Q: What does PBE give for orthorhombic Sr3Ni6P2As4 in Immm?
A: The lattice constant a is 4.061 Å, the lattice constant b is 10.53 Å and the lattice constant c is 12.29 Å.

Task: estimate the rVV10 result for monoclinic PaOBr3 in C2/m (sheared by +1.2% between the [100] and [010] axes).
Answer: energy relative to the unstrained cell 0.076 meV/atom and shear stress 0.067 GPa

Task: estimate the WC+SOC result for hcp Cu.
Answer: density of states within about 0.2 eV of the Fermi level 0.328 states/eV per atom and mean Fermi velocity 9.607 10⁵ m/s

Task: estimate the PBEsol result for hexagonal ZnS in P63mc ((0001) biaxial strain, ε = +3%).
Answer: mean electron effective mass 0.16 electron masses
When unstrained ZnS (F-43m) is measured, the electron mass is 0.2 m_e (infrared cyclotron resonance in pulsed fields).